According to r2SCAN+D4, As$_2$SO$_6$ in P2$_1$2$_1$2 (remark: without LO-TO splitting) has an ω$_{max}$(Γ) of 1304 cm^-1.
According to r2SCAN+rVV10, Pb$_2$SBr$_2$ in P$\bar{3}$m1 (remark: without LO-TO splitting) has an ω$_{max}$(Γ) of 218 cm^-1.
At the DFT-PBE level, BeV2O6 in C222 (remark: without LO-TO splitting) shows an ω$_{max}$(Γ) of 1010 cm^-1.
At the r2SCAN+rVV10 level, HgGaBSe4 in Pc (remark: without LO-TO splitting) shows an ω$_{max}$(Γ) of 598 cm^-1.
According to r2SCAN+rVV10, Tl$_2$SeI$_2$Br$_4$ in I4/m (remark: without LO-TO splitting) has an ω$_{max}$(Γ) of 198 cm^-1.
According to r2SCAN+rVV10, TlTaOI$_4$ in C2/m (remark: without LO-TO splitting) has an ω$_{max}$(Γ) of 335 cm^-1.
At the r2SCAN+rVV10 level, demicheleite-(I) (BiSI) (remark: without LO-TO splitting) shows an ω$_{max}$(Γ) of 294 cm^-1. Experimentally, BiSI (Pnma) has a highest zone-centre phonon of 284 cm⁻¹ (film, Raman).
At the DFT-r2SCAN level, α-Rb$_2$CO$_3$ in P6$_3$/mmc (remark: without LO-TO splitting) shows an ω$_{max}$(Γ) of 1408 cm^-1.
According to r2SCAN+rVV10, Bi$_2$TeO$_4$Br$_2$ in I4/mmm (remark: without LO-TO splitting) has an ω$_{max}$(Γ) of 538 cm^-1.
At the DFT-r2SCAN level, Na8HfMo6O24 in P21/c (remark: without LO-TO splitting) shows an ω$_{max}$(Γ) of 962 cm^-1.
According to r2SCAN+rVV10, Cs$_2$PbHgI$_6$ in I4/m (remark: without LO-TO splitting) has an ω$_{max}$(Γ) of 122 cm^-1.
At the r2SCAN+rVV10 level, InGaTe$_5$ in I$\bar{4}$ (remark: without LO-TO splitting) shows an ω$_{max}$(Γ) of 215 cm^-1.
At the DFT-HSE06 level, K$_3$TaF$_8$ in P6$_3$mc (remark: without LO-TO splitting) shows an ω$_{max}$(Γ) of 640 cm^-1.
At the r2SCAN+rVV10 level, InBrF$_2$ in C2/m (remark: without LO-TO splitting) shows an ω$_{max}$(Γ) of 440 cm^-1.
At the DFT-r2SCAN level, SrIF in Pnma (remark: without LO-TO splitting) shows an ω$_{max}$(Γ) of 328 cm^-1.
According to r2SCAN+rVV10, LiGeSbTe$_3$ in R3m (remark: without LO-TO splitting) has an ω$_{max}$(Γ) of 313 cm^-1.
At the r2SCAN+rVV10 level, HP-Bi$_2$O$_3$ (remark: without LO-TO splitting) shows an ω$_{max}$(Γ) of 564 cm^-1.
According to DFT-r2SCAN, Li$_2$HfF$_6$ in P$\bar{3}$1m (remark: without LO-TO splitting) has an ω$_{max}$(Γ) of 591 cm^-1.
According to r2SCAN+rVV10, AlVO$_4$ in Cmcm (remark: without LO-TO splitting) has an ω$_{max}$(Γ) of 990 cm^-1.
At the r2SCAN+rVV10 level, ZnIn$_2$Br$_4$ in P2$_1$ (remark: without LO-TO splitting) shows an ω$_{max}$(Γ) of 228 cm^-1.
According to DFT-HSE06, NaOH in Pbcm (remark: without LO-TO splitting) has an ω$_{max}$(Γ) of 3804 cm^-1.
At the DFT-r2SCAN level, Li$_6$Si$_2$O$_7$ in P$\bar{4}$2$_1$m (remark: without LO-TO splitting) shows an ω$_{max}$(Γ) of 1065 cm^-1.
At the r2SCAN+rVV10 level, Cs2NaBiCl6 in Fm-3m (remark: without LO-TO splitting) shows an ω$_{max}$(Γ) of 287 cm^-1. When Cs2NaBiCl6 (Fm-3m) is measured, the highest zone-centre phonon is 286 cm⁻¹ (film, Raman).
At the r2SCAN+rVV10 level, Li$_2$PdS$_2$ in Immm (remark: without LO-TO splitting) shows an ω$_{max}$(Γ) of 483 cm^-1.
According to r2SCAN+rVV10, Hg(CN)$_2$ in I$\bar{4}$2d (remark: without LO-TO splitting) has an ω$_{max}$(Γ) of 2259 cm^-1. As measured, it has a highest zone-centre phonon of 2194 cm⁻¹ (infrared spectroscopy).
At the DFT-r2SCAN level, cubic perovskite RbCaF$_3$ (remark: without LO-TO splitting) shows an ω$_{max}$(Γ) of 417 cm^-1.
At the r2SCAN+rVV10 level, Hg$_2$Mo$_4$Te$_3$Se$_5$ in Pm (remark: without LO-TO splitting) shows an ω$_{max}$(Γ) of 335 cm^-1.
At the DFT-r2SCAN level, Cs$_2$NaGaP$_2$ in Ibam (remark: without LO-TO splitting) shows an ω$_{max}$(Γ) of 286 cm^-1.
At the r2SCAN+rVV10 level, wurtz-stannite Cu$_2$CdSiSe$_4$ (remark: without LO-TO splitting) shows an ω$_{max}$(Γ) of 417 cm^-1.
According to DFT-r2SCAN, CsNbMoO$_6$ in Ima2 (remark: without LO-TO splitting) has an ω$_{max}$(Γ) of 949 cm^-1.
At the DFT-r2SCAN level, LiTaO2 in P63/mmc (remark: without LO-TO splitting) shows an ω$_{max}$(Γ) of 706 cm^-1.
At the DFT-r2SCAN level, LiBeBO$_3$ in P$\bar{1}$ (remark: without LO-TO splitting) shows an ω$_{max}$(Γ) of 1337 cm^-1.